Calculated properties

| Crystal | Space group | experimental value | Functional | Result |
|---|---|---|---|---|
| KNaCdO2 | C2/c | - | DD-r²SCANH with spin-orbit coupling | computed band gap 3.84 eV |
| SrCuP | P63/mmc | - | r²SCAN+rVV10 | plasmonic quality −ε1/ε2 at 633 nm 0.00; reflectance at 633 nm 42 % |
| Cd5Se4I2 | P-3m1 | - | optB86b-vdW | formation energy -0.40 eV per atom |
| CaSc2Se4 | P2/m | - | perturbation theory for the dielectric response (r²SCAN) | electronic permittivity behind the polarons 6.92 |
| Sm4Mn2Sb3O4 | I4/mmm | - | r²SCAN | density 7.08 g/cm³; energy above competing phases 11 meV/atom; states at Fermi level 0.15 per eV per atom |
| Rb2WSe4 | Pnma | - | r²SCAN+rVV10 | density 4.83 g/cm³; energy above competing phases -80 meV/atom; cohesive energy 3.96 eV/atom |
| rhombohedral BaTiO3 | - | BaTiO3 (perovskite, P4mm): band gap = 3.3 eV (approximate) | HSE06 | computed band gap 3.83 eV |
| PbO | C2/c | - | r²SCAN+rVV10 | magnetic moment 0.00 μB per atom |
| Nb2BN | Cmcm | - | PET-OMAD, Reuss's bound at 300 K (on a structure that the potential relaxed and DFT didn't) | Reuss bulk modulus at 300 K by a learned potential 257 GPa |
| clinopyroxene MgGeO3 | C2/c | MgGeO3 (Pbca): optical gap = 5.68 eV (polycrystal, 295 K, diffuse reflectance) | PBE0 | band gap by PBE0 5.33 eV |
| HfH | P-3m1 | - | r²SCAN | density 12.14 g/cm³; cohesive energy 4.68 eV/atom; states at Fermi level 0.423 per eV per atom |
| YNb7Zn2 | P4/mmm | - | isotropic Eliashberg theory in r²SCAN | superconducting temperature by isotropic Eliashberg theory 15.6 K |